Ga4Mg (space group I4/m) by r2SCAN+D4 => average volume per atom 18 Å³ per atom
MgV2O6 (space group C2/m) by PBEsol => min. optical phonon freq. at Γ (imag. as negative) 90.58 cm^-1
W2InScO8 (space group P-3m1), pressure: 4 GPa by r2SCAN (remark: without LO-TO splitting) => top zone-centre optical mode 1039 cm^-1
InCd2NaSe3S (space group Cm) by r2SCAN => low-frequency dielectric constant 9
Sr4Br3Cl5 (space group Pm), [100]–[010] shear strain: +5.4% by HSE06+BSE => n at 589 nm including e–h interaction 1.862
ZnPbTe2 (space group P-4m2) by WC (remark: doubtful: the gap is so narrow that the bands may be inverted) => hole eff. mass (directional harmonic avg.) 0.462 mₑ
Mn4ZrHf (space group F-43m), uniaxial strain ε = +0.5% along [110] by PBEsol+DMFT => largest paramagnetic-state d-shell local moment at long times 0.821 μB, max. instantaneous d moment 2.185 μB, quasiparticle mass renormalisation 1.845
Sc3C (space group R-3m) by MACE-MPA-0 (machine-learned potential) => formation energy -0.3 eV per atom
V4Zr3HfGe4 (space group I4mm) by HISS => DOS within ~0.4 eV of E_F 0.317 states/eV per atom
LiSeO3F (space group C2/m), on the lattice of LiSO3F by HSE06+D3(BJ) => calculated direct band gap 6.125 eV
RuPt2Ag (space group P4/mmm) by PBEsol => c13 175.1 GPa, c33 298.7 GPa, c44 86.31 GPa, direction-averaged ω_p 6.188 eV, ħω_p,ab 6.680 eV, c-axis Drude plasma frequency 5.061 eV
L12 Mn3Ge (space group Pm-3m), +1% biaxial strain in the (001) plane by LAK => DOS within ~0.2 eV of E_F 0.957 states/eV per atom, average electron speed at the Fermi level 3.772 10⁵ m/s, spin polarization near the Fermi level -61.81 %, highest spin magnetic moment among all atomic sites 3.933 μB, E(ε) − E(0) 0.319 meV/atom, mean biaxial stress (tension positive) 0.398 GPa [experiment: unstrained Mn3Ge (Pm-3m): ordered moment 0.87 μB (powder, for Mn, saturation magnetisation per Mn)]